Computed values

Calculations on Pb4ZnSSe4 [R3m] with r²SCAN yield a calculated min. direct gap of 1.511 eV.
With r²SCAN, we obtain for KAgCl2 (potassium dichloroargentate) [R-3m] a calculated min. direct gap of 4.223 eV.
With GGA-PBEsol, we obtain for Na2TlSbSe4 [I-42m] a calculated min. direct gap of 1.532 eV.
With r2SCANh, we obtain for TiSiC2 [P-4m2] (at 6 GPa) a calculated min. direct gap of 1.494 eV.
Calculations on Cs3PS3 [R3m] (-0.75% uniaxial strain along [1-100]) with BLYP (remark: doubtful: it relaxed to a cell whose proportions differ from the given one's by over 8%) yield a calculated min. direct gap of 2.578 eV.
Calculations on Cs2CaCl2I2 [I4/mmm] with HSE yield a calculated min. direct gap of 5.410 eV.
Calculations on KTlS3 [Cmc21] (+1.12% shear strain between [001] and [010]) with GW (G₀W₀@HSE06) yield a calculated min. direct gap of 2.317 eV.
With SOGGA11, we obtain for SrSiF [R-3m] (remark: doubtful: it relaxed to a cell whose proportions differ from the given one's by over 8%) a calculated min. direct gap of 0.916 eV.
Calculations on In2B4P3Sb3 [P3m1] with HSE yield a calculated min. direct gap of 0.329 eV and a hole conductivity effective mass (directional harmonic mean) of 0.263 m_e.
With r2SCAN+D3(BJ), we obtain for Hg2AsI2 [P-1] (at 2 GPa) a calculated min. direct gap of 1.762 eV.
With HSE, we obtain for RbScGeCl6 [P312] (-2.25% biaxial strain in the (10-10) plane, other dimensions held) a calculated min. direct gap of 4.405 eV and an average in-plane stress (tensile positive) of -0.807 GPa.
Calculations on β-cristobalite silica [I-42d] (-2% uniaxial strain along [110]) with HSE yield a calculated min. direct gap of 7.753 eV. When unstrained SiO2 (P42/mnm) is measured, the optical gap is 8.75 eV (single crystal, 290 K, optical absorption threshold).
Calculations on cadmoselite (cadmium selenide) (-1% biaxial strain in the (10-10) plane) with GLLB-SC yield a calculated min. direct gap of 1.452 eV. Experimentally, unstrained CdSe (α, P63mc) has a band gap of 1.74 eV (298 K).
With HSE, we obtain for LiCo2GaO4 [I-42m] a calculated min. direct gap of 3.247 eV and a largest local magnetic moment (spin contribution) of 2.560 μB.
Calculations on FrNS3 [R3m] with MS-B86bl (remark: doubtful: the gap is so narrow that the bands may be crossed or inverted) yield a calculated min. direct gap of 0.137 eV.
Calculations on MgZn4Se5 [R3m] with B3LYP+SOC yield a calculated min. direct gap of 2.374 eV.
With RS-DDH, we obtain for CaInAlSe4 [I-4] a calculated min. direct gap of 3.650 eV.
Calculations on Cd2SnSiP4 [I-4] (+2.4% biaxial strain in the (110) plane) with HISS+SOC yield a calculated min. direct gap of 2.048 eV.
Calculations on RbLiGeF6 [P312] with HSE yield a calculated min. direct gap of 8.706 eV.
With DSH+SOC, we obtain for MgCdZn2Te4 [R3m] a calculated min. direct gap of 2.119 eV.
Calculations on SbNO [Cc] with r²SCAN yield a calculated min. direct gap of 2.162 eV.
With vdW-DF-cx, we obtain for LiAlI4 (lithium tetraiodoaluminate) [I-4] a calculated min. direct gap of 3.483 eV.
With HISS, we obtain for OsGe [P213] a calculated min. direct gap of 1.282 eV.
Calculations on K3LuNb2O8 [P-3m1] with HSE yield a calculated min. direct gap of 6.071 eV.
With GLLB-SC, we obtain for ScAl3N4 [P3m1] a calculated min. direct gap of 5.308 eV.
With revM11, we obtain for P2Se [P21/m] a calculated min. direct gap of 4.790 eV.
Calculations on SnZr2S2Se4 [C2] (on the lattice of SnPt2S2Se4) with mTASK yield a calculated min. direct gap of 0.856 eV.
Calculations on K3TeO4Cl [P-43m] with MVS yield a calculated min. direct gap of 4.348 eV.
Calculations on YSc2GaN4 [Cmmm] with WC yield a calculated min. direct gap of 0.451 eV.
Calculations on 8H-zinc sulfide (-1.2% biaxial strain in the (10-10) plane) with r2SCAN+D3(BJ) yield a calculated min. direct gap of 2.823 eV. In experiments on unstrained ZnS (8H, P63mc), the band gap is 3.83 eV.
Calculations on AsSeCl [P3m1] with HSE06+D3 yield a calculated min. direct gap of 1.889 eV.
Calculations on β-aluminum titanate [Cmcm] (-2.4% uniaxial strain along [010]) with HSE yield a calculated min. direct gap of 4.999 eV.